DFT results

zinc-blende ZnSe; PBEsol+U; V/N: 21.6 Å³/atom [measured: volume = 22.55 Å³/atom (diffraction)]
Zn2SeTe (Pm), -1.5% (001) biaxial strain; PET-OMat-S+D3(BJ) (machine-learned potential); V/N: 24.8 Å³/atom
FeBiSc2O6 (R3), +4.5% (11-20) biaxial strain; PBEsol; V/N: 12.7 Å³/atom
Al2S3 (R-3c); PBEsol; V/N: 17.1 Å³/atom
Ru3HgC (Pm-3m); PET-OMat-S (machine-learned potential); V/N: 13.8 Å³/atom
IrRu2TiO8 (P2/m), -0.8% strain applied along the [100] axis; PBE; V/N: 10.8 Å³/atom
AlGaN2 (P3m1), +2% (0001) biaxial strain; r2SCAN; V/N: 11.2 Å³/atom
Mo (Im-3m); r2SCAN; V/N: 15.6 Å³/atom [measured: volume = 15.59 Å³/atom (diffraction)]
Sn2TiZrS8 (C2/m), -3.6% (001) biaxial strain; r2SCAN; V/N: 21.7 Å³/atom
CoPtNi2Si4 (Pm), +2% biaxial strain in the (010) plane; PBE; V/N: 13.0 Å³/atom
WMo5N6 (C2/m); PET-OMat-S (machine-learned potential); V/N: 10.1 Å³/atom
AlB3As4 (C2/m); r2SCAN+D3(BJ); V/N: 15.7 Å³/atom
cubic BiLi3, +2.4% (001) biaxial strain; PBEsol; V/N: 18.7 Å³/atom
PbSnF2Br2 (P4mm); PET-MAD-S 1.6 (machine-learned potential); V/N: 22.0 Å³/atom
CrPdO2 (C2/m), -1% (001) biaxial strain; PBEsol; V/N: 10.6 Å³/atom
Hg7SSe6 (Imm2); PBE+D3(BJ); V/N: 29.2 Å³/atom
Sc3Al2N5 (R-3m); PET-OMAD-S (machine-learned potential); V/N: 10.0 Å³/atom
MgNi3O4 (Pm-3n); rigid-ion Morse (force field); V/N: 11.0 Å³/atom
SnSi3O8 (Immm), -3% (010) biaxial strain; rigid-ion Morse (force field); V/N: 8.9 Å³/atom
TaZnYSrO6 (F-43m); PBE; V/N: 12.8 Å³/atom
TaAlSn2O6 (P4/mmm); SevenNet-l3i5 (machine-learned potential); V/N: 12.4 Å³/atom
ZnMgO2 (P3m1), +1.5% strain applied along the [0001] axis; PET-MAD-S 1.6 (machine-learned potential); V/N: 11.9 Å³/atom
In2Li3 (R-3m); PET-MAD-S 1.6 (machine-learned potential); V/N: 18.9 Å³/atom [measured: volume = 19.18 Å³/atom (diffraction)]
Mo2W2S7Se (P3m1); PBE+D3(BJ); V/N: 17.6 Å³/atom
TiSi3O8 (C2/m); vdW-DF-C09; V/N: 8.6 Å³/atom
WHfO5 (Pmm2); PBE; V/N: 13.7 Å³/atom
Al2Mo3Nb3 (Pmm2); PBE; V/N: 16.5 Å³/atom
TiZrSn2O6 (P4/mmm); MACE-MPA-0 (machine-learned potential); V/N: 13.6 Å³/atom
In2PAs (P-4m2); PBEsol; V/N: 26.6 Å³/atom
Nb5N6 (P63/mcm), -1% (11-20) biaxial strain; PET-MAD-S 1.6 (machine-learned potential); V/N: 11.0 Å³/atom [measured: unstrained Nb5N6 (P63/mcm): volume = 11.02 Å³/atom (diffraction)]
Ru2TaTi (P4/mmm); PBE; V/N: 15.3 Å³/atom
MnTlF3 (Pm-3m); r2SCAN (remark: not the ground state); V/N: 15.2 Å³/atom